Computed values

PBEsol+SOC run on AuEuGe (space group P6̄m2) finished: computed VBM–CBM gap = 0.00 eV
optB88-vdW run on SSc (space group P6₃/mmc) finished: V/N = 18.0 Å³/atom; vs experiment: SSc (Fm-3m): volume = 17.23 Å³/atom (diffraction)
DFT (PBEsol) run on CsB2NbO6 (space group R-3m) (remark: doubtful) finished: hole effective mass (harmonic mean over directions) = 1.869 m₀
hybrid DFT (HSE06) run on CsRb2Na3Bi2 (space group R-3m) finished: computed direct gap Eg,dir = 0.531 eV
DFT (PBEsol) run on Nb₅Zn (space group P6̄2m) finished: V/N = 17.3 Å³/atom
DFT (PBEsol) run on Ag₂Au (space group I4/mmm), +3% (001) biaxial strain (remark: doubtful) finished: E_strained − E_unstrained = 5.964 meV/atom
WC run on FNa₃O₄Se (space group P4̄3m) finished: formation enthalpy = -1.64 eV/atom
DFT (PBEsol) run on FeGa₅Hf (space group P4/mmm), [100] axis strained uniaxially by -2.4% (remark: without LO-TO splitting) finished: highest Γ-point phonon frequency = 324 cm-1
DFT (PBEsol) run on MgFePt2 (space group P4/mmm), +1% biaxial strain in the (001) plane, other dimensions held finished: total magnetic moment per atom = 0.87 μB/atom
DFT (PBEsol) run on Ag₂Ba₄CCo₂N (space group I4/mmm) finished: V/N = 23.3 Å³/atom
DFT (r2SCAN) run on Be2C3 (space group Pnnm), +3.6% uniaxial strain along [010] finished: E_strained − E_unstrained = 6.546 meV/atom, σ_uniaxial (tensile > 0) = 6.885 GPa
r2SCAN+D3(BJ) run on WSTe (space group R3m), +2% biaxial strain in the (0001) plane finished: lattice strain perpendicular to the (0001) planes = -1.036 %
DFT (PBEsol) run on Be₂S₅SeZn₄ (space group P3m1) finished: Debye temperature from elastic constants = 392.2 K
HSE12s run on BaCu2SiSe2Te2 (space group C2) finished: V/N = 27.9 Å³/atom
DFT (PBEsol) run on Al₆BGaN₈ (space group F4̄3m) finished: Poisson's ratio νH in the Hill approximation = 0.255, Vickers hardness (empirical model) = 18.69 GPa, longitudinal sound speed in the polycrystalline material = 10.11 km s⁻¹, vt (polycrystal) = 5.801 km s⁻¹, Debye temperature from elastic constants = 890.4 K
hybrid DFT (HSE06) run on BIn₂NP₂ (space group Cm), [001] axis strained uniaxially by -0.75% (remark: without LO-TO splitting) finished: highest Γ-point phonon frequency = 946 cm-1
r2SCAN+D3(BJ) run on MoS₄Sn (space group R3m) (remark: without LO-TO splitting) finished: highest Γ-point phonon frequency = 436 cm-1
rSCAN run on As₂SSc₃ (space group Immm), -2% (100) biaxial strain (remark: doubtful: the average over energy may be far from the value at the Fermi level itself, and can even change the other way) finished: density of states within about 0.2 eV of the Fermi energy = 0.286 states/eV per atom
DFT (r2SCAN) run on Cu₂HgPbS₂Te₂ (space group Fmm2) finished: computed VBM–CBM gap = 0.00 eV
PET-OMat-S (machine-learned potential) run on Hg₄Mg₂SSe₅ (space group Cm) finished: formation enthalpy = -0.54 eV/atom
PET-OMAD-S (machine-learned potential) run on C15 Cr₂Nb finished: K0 = 178 GPa; vs experiment: bulk modulus = 229.4 GPa (experiment quoted from Chu et al. 1995)
B1WC run on Ag2CdSnSe4 (space group I-42m), +4.5% biaxial strain in the (110) plane (remark: doubtful: the run may have ended in a false, metastable or unconverged electronic or spin state) finished: computed VBM–CBM gap = 0.17 eV
r2SCAN+D3(BJ) run on In₅N₄ (space group R3̄m) finished: formation enthalpy = 0.07 eV/atom
DFT (PBEsol) run on Mg5HgO6 (space group C2/m) finished: formation enthalpy = -2.27 eV/atom